DFT results

DFT (r2SCAN) run on YbPdZn (Pnma, no. 62), (001)-oriented surface, t_film = 7.8 Å finished: surface energy = 1.24 J/m2
DFT (r2SCAN) run on Sr2InSn (Fm-3m, no. 225), (110)-oriented surface, t_film = 5.6 Å finished: work function = 2.76 eV
r2SCAN+SOC run on Y8SiAs4S3 (R-3m, no. 166), neutral arsenic vacancy defect (site 1 of 2), supercell size: 32 atoms, reference: pure elements (remark: doubtful: it includes the strain energy of another functional's geometry) finished: formation energy = 4.10 eV
r2SCAN+rVV10+SOC run on BiAs3S6 (P21/m, no. 11) finished: mean electron effective mass = 0.29 m_e
DFT-PBEsol run on Ir3Co (R-3m), (11-20) surface, 5.4 Å film finished: density of states within about 0.2 eV of the Fermi level = 1.407 states/eV per atom, spin polarisation near the Fermi level = -1.42 %, largest spin moment on one atom = 1.803 μB
DFT (r2SCAN) run on Mg3CdF8 (Cmmm), neutral Mg vacancy (site 1 of 2), 24-atom cell, from the pure elements (remark: doubtful: it includes the strain energy of another functional's geometry) finished: formation energy = 13.35 eV
DFT (r2SCAN) run on Co4Al2SiGe3 (Cm) finished: density of states within about 0.4 eV of the Fermi level = 0.371 states/eV per atom, energy of mixing from Co2AlSi2 and Co2AlGe2 in the P-3m1 structure = 8.308 meV/atom
optB88-vdW run on Sc5CN4 (I4/m, no. 87), (110)-oriented surface, t_film = 10.1 Å (remark: doubtful: it includes the strain energy of another functional's geometry) finished: surface energy = 2.13 J/m2
r2SCAN+rVV10 run on NbSnS3Se (P3m1), Pb substituting for Sn (next to 6 S), 1 in 6 finished: substitution energy = 1.49 eV
PET-OMAD-S (machine-learned potential) run on IrCu3Al6 (P3m1, no. 156), (11-20)-oriented surface, t_film = 4.1 Å finished: surface energy = 1.40 J/m2
DFT (r2SCAN) run on Co8Ge3Si5 (R3, no. 146), neutral antisite cobalt on the germanium sublattice, 64-atom supercell finished: largest shift of a host atom = 0.165 Å
DFT (r2SCAN) run on CaZn2Si2 (I4/mmm, no. 139), (100)-oriented surface, t_film = 6.3 Å finished: density of states within about 0.2 eV of the Fermi level = 0.419 states/eV per atom
DFT (r2SCAN) run on BaYAgSSe2 (Cmcm, no. 63), neutral antisite yttrium on the silver sublattice, 36-atom supercell finished: mean outward shift of the defect site's first shell of neighbours = 0.054 Å, largest shift of a host atom = 0.209 Å
LAK run on Li3Ba2TaN4 (C2/c, no. 15) finished: mean electron effective mass = 0.98 m_e
PBEsol+D3(BJ) run on AgInS2 (Pmn21), (100) surface, 4.1 Å film finished: electron affinity = 3.83 eV
r2SCAN+SOC run on HfRh2Zn (Fm-3m, no. 225), neutral antisite rhodium on the hafnium sublattice, supercell size: 32 atoms, reference: pure elements (remark: doubtful: it includes the strain energy of another functional's geometry) finished: formation energy = 3.19 eV
DFT-PBEsol run on La3Zn2Al (P4/mmm, no. 123), (110)-oriented surface, t_film = 13.0 Å finished: density of states within about 0.2 eV of the Fermi level = 0.881 states/eV per atom
DFT (r2SCAN) run on Zr4CoIrPt2Cu4Al4 (I-42m, no. 121) finished: density of states within about 0.4 eV of the Fermi level = 0.507 states/eV per atom, energy of mixing from Zr2IrPtCu2Al2 and Zr2CoPtCu2Al2 in the P-4m2 structure = -2.824 meV/atom
DFT (r2SCAN) run on BaCu2Al (P63/mmc, no. 194), (10-10)-oriented surface, t_film = 11.1 Å finished: surface energy = 1.09 J/m2
r2SCAN+rVV10 run on HfTi2SiC4 (P3m1, no. 156), (11-20)-oriented surface, t_film = 8.4 Å finished: ionization energy = 3.97 eV
DFT (r2SCAN) run on PtNi2Cu3 (R-3m, no. 166) finished: volume = 11.9 Å³/atom
RS-DDH run on Cs2AgTlF6 (Fm-3m, no. 225), substitutional indium impurity at the thallium site, substitution level 1/4 finished: theoretical gap between filled and empty levels = 3.266 eV
HISS run on YSc4AlN6 (C2/m, no. 12), (100)-oriented surface, t_film = 14.2 Å (remark: doubtful: the cell's symmetry or starting geometry may have kept it from a lower structure) finished: theoretical band gap = 1.57 eV
vdW-DF2 run on Ti5Nb (Amm2, no. 38) (remark: doubtful: it includes the strain energy of another functional's geometry) finished: formation energy = 0.06 eV/atom
DFT-PBEsol run on Ti5WMn4 (P4/mmm, no. 123) finished: volume = 13.3 Å³/atom
DFT-PBEsol run on Y5Ge3O (P63/mcm, no. 193), substitutional chlorine impurity at the oxygen site, substitution level 1/4 finished: density of states within about 0.4 eV of the Fermi level = 0.480 states/eV per atom
RS-DDH run on In7AlP7As (Pm, no. 6) finished: theoretical widest gap near the Fermi level = 1.253 eV, theoretical gap between filled and empty levels = 1.253 eV
DFT (r2SCAN) run on kyanite (Al2SiO5) finished: lattice constant a = 5.572 Å, lattice constant b = 7.126 Å, lattice constant c = 7.851 Å; vs measured: a = 7.126, b = 7.852, c = 5.572 Å (single crystal, single-crystal X-ray diffraction, on the paper's own axes)
DFT-PBEsol run on Ru3FeGa2 (P4/mmm, no. 123), substitutional osmium impurity at the iron site, substitution level 1/4 finished: lattice constant a = 2.951 Å, lattice constant c = 9.068 Å, mean distance from the doped site to its 8 nearest neighbours = 2.603 Å, change in volume per atom = 1.079 %
rVV10 run on Ga8TeSe4S3 (P3m1), neutral Ga-on-Se antisite (site 2 of 4), 48-atom cell, from the pure elements finished: formation energy = 2.73 eV
DFT (r2SCAN) run on HfCoAs (Pnma, no. 62), (001)-oriented surface, t_film = 10.7 Å finished: mean distance to the nearest neighbour = 2.480 Å, distance between the film's outermost nuclei = 9.586 Å, shortest distance between two atoms = 2.322 Å
DFT (LDA) run on Cu8O7 (I-4m2, no. 119) finished: density of states within about 0.4 eV of the Fermi level = 0.633 states/eV per atom, largest spin moment on one atom = 0.002 μB